Experimentally, CaAg2 (Imma) has a = 4.68, b = 7.26, c = 8.14 Å (diffraction, on the paper's own axes). When CaAg2 (Imma) is calculated with DFT-PBEsol, the lattice constant a is 4.6464 Å, the lattice constant b is 7.1549 Å and the lattice constant c is 8.0455 Å.
When a Ta atom (bonded to 4 N, and to Ir of the surface) of intact adsorbed Ta(NtBu)(NEt2)3 on bare Ir(111) (coverage 0.63 per nm²) is calculated with r2SCAN on r2SCAN+rVV10 geometries, the Bader charge of Ta (ground state) is 2.24 e, the Bader charge of Ta (with the core hole, counting its charge) is 1.82 e and the adsorbate's gain of Bader electrons with the core hole (which overstates the charge transfer) is 1.06.
We ran r2SCAN with semicore states on an O atom (bonded to 1 In and 2 Ga at 1.79 to 2.11 Å) in a-In-Ga-O (cation ratio In:Ga = 1:2) (non-defective cell, melt-quench realization 7) (remark: such values missed their lab check; a learned potential made the glass) and found that its quadrupole coupling C_Q of ¹⁷O is 5.53 MHz.
When monoclinic (P21/c) Hf0.5Zr0.5O2 with Sc on 6.25% of cation sites and H on 3.12% of anion sites (stress-free, Hf15Zr15Sc2O62H2 SQS supercell, one configuration) is calculated with r2SCAN+rVV10, the effective coordination number of O is 3.5, the mean bond length of O is 2.132 Å, the effective coordination number of H is 2.9 and the mean bond length of H is 2.136 Å.
We ran r2SCAN molecular dynamics on one impact of a neutral 25 eV Ar atom on non-crystalline Al2O3 with F, in reconstructed form (normal incidence, aimed 0.1 Å from the highest atom (F), path passing 0.07 Å from F 1.3 Å above the top and 0.98 Å from Al at the top, slab at 0 K, at peak force on the projectile) (remark: one trajectory, not a mean; a learned potential made the glass) and found that its force on the projectile is 30.4 eV/Å, its distance from the projectile to the nearest F atom is 1.54 Å, its depth of the projectile (below the host's highest atom, negative above it) is -2.58 Å and its kinetic energy of the projectile is 9.58 eV.
We ran r2SCAN+rVV10 on a loss peak (mostly the O-H stretch of OH bonded to Hf) in the infrared difference spectrum (after less before, reacting groups only, field normal to the surface, 20 cm-1 line width) of the step O-H* + AlEt3 → O-AlEt2* + C2H6 on hydroxylated (-111)-oriented monoclinic HfO2 surface with 2.3 × 10¹⁴ terminal and 2.3 × 10¹⁴ bridging OH per cm² (cell area 1.3 nm²) (remark: such values missed their lab check in r2SCAN+rVV10; the product may have lower forms) and found that its harmonic wavenumber is 3811 cm-1.
When N_O defect near the interface between amorphous HfO2 and the amorphous InGaZn4O7 beneath it (site in the amorphous HfO2 film, 1.7 Å off interface 2, CN = 3 (Hf)) is calculated with DFT-HSE06 (remark: one site in one model; includes a wider rearrangement of the stack; not converged with the cell's size; its depth differs with its charge; this method missed its lab check), the effective correlation energy U (charge +3) is -1.10 eV, the effective correlation energy U (charge +2) is -0.41 eV and the effective correlation energy U (charge +1) is 0.91 eV.
We ran r2SCAN+rVV10 on a Cl atom (bonded to Hf, and to 2 Ga of the surface) of intact adsorbed HfCl4 on bare β-Ga2O3(010) (coverage 0.73 per nm²) (remark: the surface is metastable, as it has a lower form; at best metastable, as a reacted form is lower; a bond of the surface opens) and found that its bond length Cl-Hf is 2.64 Å, its shortest bond length Cl-Ga (to the surface) is 2.42 Å, its longest bond length Cl-Ga (to the surface) is 2.51 Å and its height above the adsorbate-free surface's top heavy atom is 1.5 Å.
We ran r2SCAN+rVV10 on the ligand transfer F* + TiCl4 → Cl* + TiFCl3, which hands Cl to a top Sn atom (originally bonded to 5 O and 1 F) on fluorinated (110) face of rutile-phase SnO2 carrying 9.3 fluorine atoms per square nanometer (1.29 nm² surface cell) (remark: sensitive to the slab's thickness) and found that its length of the new Cl-Sn bond in the product is 2.31 Å.
We ran optB86b-vdW on r2SCAN geometries on Na solute in cubic OsAl (Pm-3m, no. 221) (element-rich limits at μ_i = μ_i(pure element) or where a vacancy formation energy reaches zero, other compounds neglected) (remark: the same calculation in r2SCAN missed its lab check; this route is in doubt) and found that its equilibrium activation energy of diffusion by Os vacancies, from its most stable site (Os-rich) is 3.86 eV, its equilibrium activation energy of diffusion by Al vacancies, from its most stable site (Os-rich) is 6.63 eV, its equilibrium activation energy of diffusion by Os vacancies, from its most stable site (Al-rich) is 3.12 eV and its equilibrium activation energy of diffusion by Al vacancies, from its most stable site (Al-rich) is 8.84 eV.
When a Ga atom (bonded to 5 O; 2.77 Å from the defect) at interstitial H (charge +1; as a hydroxyl; nearest metals Ga at 2.4 Å, Ga at 2.4 Å, Ga at 2.8 Å, Zn at 3.0 Å and Ga at 3.1 Å) in amorphous In-Ga-Zn-O (In:Ga:Zn = 1:4:1) is calculated with DFT-r2SCAN (remark: such values missed their lab check; a learned potential made the glass), the quadrupole coupling C_Q of ⁷¹Ga is 17.9 MHz and the field-gradient asymmetry η is 0.25.
We ran LAK on r2SCAN geometries on an In atom (neighbours O at 2.11, 2.12, 2.15, 2.16 and 2.21 Å; nearest metal Ga at 3.00 Å; 5.48 Å from the defect) at an O vacancy holding one H (charge 0; as H on metal; the missing O was bonded to 2 In and 1 Zn; nearest metals In at 1.6 Å, Zn at 2.4 Å, In at 2.4 Å, Ga at 3.0 Å and In at 3.7 Å) in low-density a-InGaZnO4 model with ρ = 4.75 g·cm⁻³ (remark: a learned potential made the glass; it may ionize in a larger cell; this form is never the stable one in HSE06) and found that its net s spin on the atom (in its PAW sphere) is 0.006 electrons, its net p spin on the atom (in its PAW sphere) is 0.003 electrons and its net d spin on the atom (in its PAW sphere) is 0.001 electrons.
We ran RPBE on r2SCAN geometries on Cd on Zr's site in ZrB2 (P6/mmm) (remark: not checked against measurements; may not be converged with the cell's size) and found that its solution energy (against bulk Cd and bulk Zr) is 5.52 eV.
We ran optB88-vdW//rev-vdW-DF2 on MoO2I2* → MoO2I* + I* on Mo(321) precovered with 12.6 NH/nm² (surface cell area 1.11 nm²) (remark: the same calculation in rev-vdW-DF2 missed its lab check on clean surfaces' barriers; it may split as it lands) and found that its activation barrier from the adsorbed reactant is 0.42 eV.
When the gas-phase Ga(CH3)3 + CF3 → Ga(CH2)(CH3)2 + CHF3 abstraction transition state (via the spin-doublet route) is calculated with ωB97X-D3(BJ), the C-H distance (breaking bond) is 1.29 Å, the C-H Mayer bond order (breaking bond) is 0.62, the C-H distance (forming bond) is 1.42 Å and the C-H Mayer bond order (forming bond) is 0.41.
When SiCl3OC(CH3)(CHC(CH3)(O))* → SiCl2OC(CH3)(CHC(CH3)(O))* + Cl* on Ni/Si-terminated NiSi(010) (axes b < a < c) is calculated with optB88-vdW//rev-vdW-DF2 (remark: not checked against measurements; a lower, chelated state may have been missed), the reaction energy (each species adsorbed separately) is -1.04 eV.
We ran r2SCAN+rVV10//rev-vdW-DF2 on the reaction Al(Me-amd)(C2H5)2* → Al(Me-amd)(C2H5)* + C2H5* on Al-terminated NiAl(100) (Me-amd: N,N'-dimethylacetamidinate) (remark: the same calculation in rev-vdW-DF2 missed its lab check) and found that its energy of the transition state relative to the gas-phase reactant is -2.98 eV.
When substitutional Mg on the Al site at the Σ3 (111)[1-10] symmetric tilt grain boundary of CsCl-type RuAl (Γ = 1/0.62 atoms/nm²) is calculated with RPBE (remark: not checked against measurements), the segregation energy from a substitutional site in bulk RuAl (negative if bound) (most stable site) is -0.96 eV.
When an O atom (neighbours Ga at 1.85 Å (which has 4 O), Ga at 1.90 Å (4 O), Ga at 1.91 Å (5 O); 2.31 Å from the defect) at an O vacancy with one H 2.1 Å away (charge -1; as H on metal; the missing O was bonded to 3 Ga; the metals nearest to the vacant site are Ga at 1.5 Å, Ga at 1.7 Å, Ga at 2.5 Å, Ga at 3.5 Å and Zn at 3.5 Å) in a-Ga-Zn-O (cation ratio Ga:Zn = 5:1) is calculated with HSE06 on r2SCAN geometries (remark: such values missed their lab check; a learned potential made the glass; metals trap two of the electrons), the quadrupole coupling C_Q of ¹⁷O is 5.05 MHz and the field-gradient asymmetry η is 0.07.
When one NH3 molecule in As2Se3 (amorphous) (closest guest–host pair H···Se at 2.31 Å, in one cell's bottleneck centred 1.48 Å from the nearest atom of the glass without the guest) is calculated with r2SCAN on r2SCAN+rVV10 geometries (remark: not checked against measurements; a learned potential made the glass; one of the path's saddles is unconfirmed, so the barrier may be too low; a lower path may be missing), the barrier to permeation (highest point of the easiest path through the glass, relative to the free gas) is 0.82 eV and the barrier to diffusion (highest point of the easiest path through the glass, relative to the lowest site) is 1.12 eV.
When an arsenic–hydrogen defect pair (As_Si–H_i) in 4H-carborundum (P63mc, no. 186) (Si k-site, spin moment 1 μB at q = +1, 0 μB at q = 0, not the ground-state structure at q = +1 but a metastable one) is calculated with HISS + one-dimensional multiphonon theory with HSE06 coupling (remark: one charge is never the lowest (negative U); such values missed their lab check badly, and real capture can be far faster), the direct multiphonon capture cross-section at 300 K (hole capture at charge 0) is 1.6e-16 cm².
We ran HSE06 on r2SCAN geometries on an In atom (bonded to 5 O; 3.45 Å from the defect) at an O vacancy (charge +2; the missing O was bonded to 1 In and 2 Ga; nearest metals In at 2.4 Å, Ga at 2.4 Å, Zn at 2.7 Å, Zn at 2.8 Å and Zn at 3.0 Å) in amorphous In-Ga-Zn-O (In:Ga:Zn = 1:2:1) (remark: such values missed their lab check, which had only other elements; a learned potential made the glass) and found that its quadrupole coupling C_Q of ¹¹⁵In is -253 MHz.
We ran HSE06 ΔSCF on r2SCAN+rVV10 geometries on an F atom (in C5HF6O2; bonded to C; F-C 1.34 Å; one of 3 alike) of reacted hexafluoroacetylacetone (enol) (split into C5HF6O2 (on Ga and N) and H (on N)) on pristine GaN (10-10) facet (adsorbate coverage of 1.01 per nm²) (remark: its lab check passed, but had no case like this; other products may be lower) and found that its core-level F 1s binding energy (from the vacuum level of the adsorbate-free surface, calibrated to one measured line) is 692.42 eV.
We ran HSE06 ΔSCF on r2SCAN+rVV10 geometries on a Cl atom (in ClH2Si; bonded to Si) of reacted SiH2Cl2 (split into ClH2Si (on P) and Cl (on In)) on pristine InP (110) facet (adsorbate coverage of 0.68 per nm²) (remark: not checked against measurements; other products may be lower) and found that its core-level Cl 2p3/2 binding-energy shift (relative to Cl bonded to Si in gaseous SiH2Cl2) is -1.58 eV.
We ran DFT-r2SCAN on a boron–phosphorus defect pair (BGe–PSi) in zinc-blende SiGe (F-43m, no. 216) (an ordered alloy, charge 0, C3v symmetry, local vibrational mode: the 4th highest of 5, 2-fold degenerate, in a phonon gap) (remark: its lab check passed, but had no case like this) and found that its isotope shift of the harmonic wavenumber (¹⁰B in place of ¹¹B at the defect's B) is 1.5 cm-1.
When N on Se's site next to O on Se's site in 2H-WSe2 (P63/mmc) (2H polytype, at the measured lattice, charge -1, C3v symmetry) is calculated with RPBE, the mean distance from N to 3 W neighbours (for the defect's N) is 2.034 Å and the mean distance from O to 3 W neighbours (for the defect's O) is 2.108 Å.
We ran r2SCAN+rVV10 on the band of the torsion of CH3 bonded to N (mixed with the In-N stretch of N bonded to two C and In; skeletal bend at N bonded to two C and In; one mode per cell) at the reacting site after the step SiMe3(NMe2) → SiMe3* + NMe2* on pristine InAs(110) (cell area 1.6 nm²) (remark: the product may have lower forms) and found that its share of the named motion in the band is 26 %.
When the band of the Si-O stretch of OH bonded to La and Si (one mode per cell) at the reacting site after the step La-O-H* + Hf(NMe2)4 → La-O-Hf(NMe2)3* + HNMe2 (earlier: LaCp3 binds at O-H and loses Cp as CpH, then H2O replaces the grafted group's Cp with OH, releasing CpH (twice)) on α-cristobalite SiO2(101) with 4.9 single silanols per nm² (1.6 nm² cell) is calculated with DFT-PBEsol (remark: not checked against measurements; another conformer than in r2SCAN+rVV10; other bonds also changed, which the equation doesn't show; the product may have lower forms), the infrared intensity (per cell, field normal to the surface) is 22 km/mol.
We ran DFT-PBEsol on a single Rh adatom at a close-packed step on the Nb(110) surface and found that its distance to the nearest Nb atom (at the step's foot) is 2.43 Å, its Bader charge (at the step's foot) is -0.98 e and its magnitude of its Hirshfeld spin moment (at the step's foot) is 0.00 μB.
When interstitial H near the interface of Al2O3 on Ge(001) (6.8 Å into the Ge from interface 2, the lower (001) face of Ge against Al2O3, bonded to 2 Ge at charge +1, bonded to 1 Ge at charge -1, Fermi level at the VBM of Ge, against H2 molecules) is calculated with DFT-r2SCAN (remark: one site in one model; not converged with the cell's size; not checked against measurements), the formation energy (charge 0) is 1.54 eV.
When a Ga atom (neighbours O at 1.82, 1.83 and 1.93 Å; H at 1.63 Å; nearest metal Ga at 3.05 Å; 1.63 Å from the defect) at an O vacancy holding one H (charge +1; as H on metal; the missing O was bonded to 1 Ga and 2 Zn; nearest metals Ga at 1.7 Å, Zn at 2.0 Å, Zn at 2.2 Å, Zn at 2.9 Å and Zn at 3.8 Å) in a-Ga-Zn-O (cation ratio Ga:Zn = 1:1) is calculated with DFT-r2SCAN (remark: such values missed their lab check; a learned potential made the glass), the quadrupole coupling C_Q of ⁷¹Ga is 15.4 MHz and the field-gradient asymmetry η is 0.59.
We ran DFT-r2SCAN on CoAl (Pm-3m) (in shear on (123) along [-1-11], other stresses relaxed) and found that its true shear stress (at 21% shear strain) is 13.9 GPa, its true shear stress (at 24.5% shear strain) is 14.3 GPa, its true shear stress (at 28% shear strain) is 14.4 GPa, its true shear stress (at 31.5% shear strain) is 14.2 GPa and its true shear stress (at 35% shear strain) is 13.6 GPa.